First-principles data

PBE0 run on zinc-blende MgSe (F-43m), -2.25% biaxial strain in the (110) plane finished: calculated smallest direct gap = 4.259 eV [lab value: unstrained MgSe (zincblende, F-43m): band gap = 4.0 eV]
rev-vdW-DF2 run on niobium monosulfide (Cmcm, #63) finished: volume = 15.5 Å³/atom [lab value: NbS (P-6m2): volume = 15.55 Å³/atom (diffraction)]
HSE run on Cd3ZnTe3S (Pmm2, #25) finished: volume = 30.9 Å³/atom
rVV10 run on LaV2Si2C (P4/mmm, #123) finished: volume = 15.8 Å³/atom
WC run on HfPdCuIn (F-43m, #216) finished: volume = 16.6 Å³/atom
r²SCAN run on Al6N5P (P31m) finished: lowest ω_opt(Γ) (< 0 if imaginary) = 210.6 cm⁻¹, orientation-averaged phonon thermal conductivity at 300 K = 78.84 W/(m·K), lattice contribution to the thermal conductivity normal to the c axis at 300 K = 76.00 W/(m·K), c-axis component of the lattice thermal conductivity tensor at 300 K = 84.52 W/(m·K), isotopically pure lattice thermal conductivity κ_pure at 300 K, averaged over x, y and z = 78.87 W/(m·K)
r²SCAN run on ScHfIr2 (Cmmm, #65) finished: electron-phonon interaction constant lambda = 0.350, electron mean free path (EMFP) at 300 K = 12.74 nm
vdW-DF3-opt1 run on Ti2WRh3 (P4/mmm, #123) finished: density of states within about 0.2 eV of the Fermi energy = 0.895 states/eV per atom